Simulation summary

When Al1 Ga1 In1 P3 in Cm is calculated with DFT (LDA), the computed min. direct gap is 1.570 eV. We ran PBE0@PBE on Ge1 Hf2 O8 Si1 in Cmmm and found that its computed min. direct gap is 4.208 eV. We ran MACE-MPA-0 (machine-learned potential) on TiSiO4 in P2 (+1.2% biaxial strain in the (001) plane) and found that its cell volume per atom is 16.5 A^3/atom. We ran SevenNet-0+D3(BJ) (machine-learned potential) on rock-salt SrSe in Fm-3m and found that its cell volume per atom is 30.1 A^3/atom. Experimentally, SrSe (Fm-3m) has a volume of 30.23 Å³/atom (diffraction). We ran DFT-PBE on Cl3 Cs1 Cu2 in Cmcm and found that its cell volume per atom is 28.6 A^3/atom. In the lab, it shows a volume of 26.35 Å³/atom (diffraction). When AlB2-type YB2 is calculated with DFT (LDA), the ΔEf is -0.64 eV atom⁻¹. When ZrTa2HfN4 in Cmmm (at 3 GPa) is calculated with PW91, the computed band gap Eg is 0.00 eV. We ran SevenNet-0 (machine-learned potential) on B4 Fe3 Ni1 in Pmn21 (+0.75% (100) biaxial strain) and found that its cell volume per atom is 8.0 A^3/atom. When Bi1 Ca1 Mg2 P1 in P3m1 (biaxially strained by +3.6% in the (11-20) plane, cell otherwise fixed) is calculated with MACE-MPA-0+D3(BJ) (machine-learned potential) (remark: without LO-TO splitting), the highest-frequency Γ mode without LO–TO splitting is 273 1/cm. When olivine LiFePO4 (+0.8% (100) biaxial strain) is calculated with DFT-PBE (remark: not the ground state), the lattice constant a is 10.34 Å, the lattice constant b is 6.084 Å, the cell parameter along the c axis is 4.771 Å, the ρ_calc is 3.492 g/cm³, the ⟨dNN⟩ is 1.710 Å and the minimum distance from Fe to its nearest neighbors is 2.071 Å. When LiFePO4 (Pnma) is measured, a = 10.336, b = 6.006, c = 4.693 Å (293 K, diffraction, on the paper's own axes). When unstrained LiFePO4 (Pnma) is measured, the density is 3.7 g/cm³. When Se6 Si1 W6 Zn1 in P-6 (uniaxial [0001] strain of +2.25%, laterally clamped) is calculated with GFN1-xTB (tight binding), the computed band gap Eg is 0.00 eV. We ran DFT-r2SCAN on C2 Ge1 Re4 Si1 Y2 in Amm2 (-3.6% (001) biaxial strain) and found that its lattice constant a is 7.085 Å, its lattice constant b is 3.820 Å, its cell parameter along the c axis is 11.25 Å, its ρ_calc is 11.43 g/cm³, its ⟨dNN⟩ is 2.183 Å and its minimum distance from C to its nearest neighbors is 1.936 Å. When Ni3 O6 Te1 in R3 (+2% (0001) biaxial strain) is calculated with DFT-PBEsol, the largest atomic spin magnetic moment is 1.474 μB, the strain-induced change in total energy is 7.177 meV per atom and the half-trace of the in-plane stress tensor (compression negative) is 5.804 GPa. Experiment gives Ni3 O6 Te1 (R3) an ordered moment of 1.93 μB (for Ni, taken as equal on the three Ni sites, at 1.5 K, by neutron diffraction, on a powder). When Cd3 Ge1 In2 O8 in Cm is calculated with SevenNet-0 (machine-learned potential), the ΔEf is -1.36 eV atom⁻¹. When Ti3AlB in Pm-3m (-2.4% uniaxial strain along [110]) is calculated with DFT-PBE, the ρ_calc is 3.923 g/cm³, the ⟨dNN⟩ is 2.288 Å, the minimum distance from Ti to its nearest neighbors is 2.119 Å, the distance from Ti to its farthest first-shell neighbor is 2.139 Å and the mean transverse strain ε_trans is 0.542 %. We ran DFT-HSE06 on a two-dimensional crystal of Cd1 Cl2 (+3% in-plane uniaxial strain perpendicular to the shortest lattice vector) and found that its computed min. direct gap is 5.205 eV.